{"formula": "kutnahorite (CaMn(CO3)2)", "xc": "r2SCAN+rVV10", "site magnetic moment (max.) [μ_B]": 4.24, "saturation magnetisation μ_0M_s [T]": 0.00, "min(E_non-FM) − EFM [meV per magnetic atom]": -4}
{"formula": "tetragonal KLiMgSe2", "sg": "I-4m2", "xc": "HSE", "calculated Eg [eV]": 3.36}
{"formula": "chalcopyrite-type zinc tin phosphide(001) surface", "xc": "r2SCAN+rVV10", "surface energy γ [J/m^2]": 1.00}
{"formula": "orthorhombic Sc2H3As3O9", "sg": "Pnma", "xc": "a fit to the RPA's screening (on r2SCAN's bands)", "range-separation parameter μ [Å⁻¹]": 1.31}
{"formula": "monoclinic Mg17HgAl11(110) surface", "sg": "Cm", "xc": "r²SCAN", "adsorption energy of the undissociated NH3 molecule with the r²SCAN meta-GGA [eV]": -0.91}
{"formula": "tetragonal CdBe4Te5(132) surface", "sg": "I-4", "xc": "band alignment in G0W0 (on r2SCAN's bands)", "G₀W₀ ionisation potential (IP) [eV]": 6.40, "G0W0 electron affinity of the most stable surface [eV]": 3.06}
{"formula": "SrCaMgP2", "sg": "Cmc21", "case": "interstitial N", "xc": "the study of a defect (r2SCAN+rVV10, against HSE06's band edges, with one trapped carrier's self-interaction removed)", "defect formation energy at mid-gap under the most favorable growth conditions [eV]": 1.75, "ΔEf of the interstitial (EF at mid-gap, μ of the pure element) [eV]": 0.44}
{"formula": "orthorhombic LiSr2Ge3", "sg": "Fmmm", "xc": "r²SCAN", "shear modulus [GPa]": 35, "elastic modulus (E) [GPa]": 83}
{"formula": "columbite calcium metaniobate", "xc": "HSE", "formation energy per atom [eV per atom]": -2.97, "lab value": "formation enthalpy = -2664 kJ/mol (powder, 298.15 K)"}
{"formula": "tetragonal Mg2HgZnSe4(001) surface", "sg": "I-42m", "xc": "r2SCAN+rVV10", "surface energy γ [J/m^2]": 0.67}
{"formula": "orthorhombic AlSiP3", "sg": "Pnma", "xc": "G0W0 from r2SCAN", "one-shot GW band gap [eV]": 0.95}
{"formula": "orthorhombic AgMg2InS4", "sg": "Pmn2_1", "xc": "r²SCAN", "calculated direct band gap [eV]": 2.26}